Simulation summary

compound & symmetry & system & experiment & functional & remark & result \\
\hline
MoOCl3 & C2 & P substituting for O, 1 in 6 & - & r2SCAN+rVV10 & - & theoretical largest gap near EF 0.855 eV; theoretical electronic gap between occupied and empty levels 0.855 eV \\
monoclinic RbAuCl4 & C2/c, monoclinic & - & optical gap 2.37 eV (layered ABX4 type, monoclinic, powder absorption spectroscopy) & DD-RSH-CAM & - & theoretical largest gap near EF 4.956 eV; theoretical electronic gap between occupied and empty levels 4.956 eV \\
In2S2Se & C2/c & Pb substituting for In, 1 in 12 & - & HSE06 hybrid DFT & - & theoretical largest gap near EF 0.415 eV; theoretical electronic gap between occupied and empty levels 0.000 eV \\
trigonal CaMnF6 & P312, trigonal & neutral Mn self-interstitial (Mn_i), 24-site supercell & - & HSE06 hybrid DFT & doubtful & theoretical largest gap near EF 2.507 eV \\
wurtzite-stannite Cu2CdGeS4 & Pmn21 & - & band gap 2.05 eV (orthorhombic wurtzite-like, quoted from earlier experiment) & HSE06 hybrid DFT & - & theoretical largest gap near EF 1.681 eV; theoretical electronic gap between occupied and empty levels 1.681 eV \\
t-ZrO2 & - & Pd substituting for Zr (PdZr), 1 out of 16 & undoped ZrO2 (tetragonal, P42/nmc): band gap 5.8 eV & GGA-PBEsol & - & theoretical largest gap near EF 1.880 eV; theoretical electronic gap between occupied and empty levels 1.880 eV \\
monoclinic Pb5STe4 & C2/m, monoclinic & - & - & HSE06 hybrid DFT & - & theoretical largest gap near EF 1.050 eV; theoretical electronic gap between occupied and empty levels 1.050 eV \\
hexagonal La3CuGeS7 & P63, hexagonal & P substituting for S (PS) (site 2 of 3), 1 out of 14 & undoped La3CuGeS7 (hexagonal, P63): band gap 2.57 eV (approximate) & GW (G0W0@HSE06) & - & theoretical largest gap near EF 1.370 eV \\
tetragonal Cs4TeHI & I4mm, tetragonal & neutral Cs vacancy (VCs) (next to 1 H), 35-site supercell & - & GGA-PBEsol & - & theoretical largest gap near EF 2.284 eV; theoretical electronic gap between occupied and empty levels 0.000 eV \\
baddeleyite-type HfO2 & - & Ce substituting for Hf (CeHf), 1 out of 8 & undoped HfO2 (P21/c): band gap 5.9 eV & HSE12s & - & theoretical largest gap near EF 4.702 eV; theoretical electronic gap between occupied and empty levels 4.702 eV \\
pyrite-type ZnO2 & - & Cu substituting for Zn (CuZn), 1 out of 16 & ZnO2 (Pa-3): band gap 4.6 eV (nanostructure, optical absorption) & HSE06 hybrid DFT & doubtful & theoretical largest gap near EF 2.534 eV \\
rhombohedral InGaZnO4 & R3m, rhombohedral & Ir substituting for In (IrIn), 1 out of 7 & undoped InGaZnO4 (R-3m): band gap 3.27 eV (powder, optical gap) & DSH & doubtful & theoretical largest gap near EF 2.916 eV \\
W3MoS4Te4 & - & 2D sheet & - & HISS & - & theoretical largest gap near EF 1.925 eV; theoretical electronic gap between occupied and empty levels 1.925 eV \\
orthorhombic BaTiO3 & C2221, orthorhombic & H substituting for O (HO) (site 5 of 5), 1 out of 18 & BaTiO3 (P4mm): band gap 3.3 eV (n-type) & r2SCAN meta-GGA & - & theoretical largest gap near EF 2.394 eV; theoretical electronic gap between occupied and empty levels 0.000 eV \\
monoclinic YSc3Al3N7 & Cm, monoclinic & neutral N vacancy (VN) (site 4 of 7), 42-site supercell & - & HSE06 hybrid DFT & - & theoretical largest gap near EF 0.681 eV; theoretical electronic gap between occupied and empty levels 0.000 eV \\
monoclinic AsS2 & P21, monoclinic & Ni substituting for S (NiS) (site 4 of 8), 1 out of 16 & - & r2SCAN+rVV10 & - & theoretical largest gap near EF 1.151 eV; theoretical electronic gap between occupied and empty levels 1.151 eV \\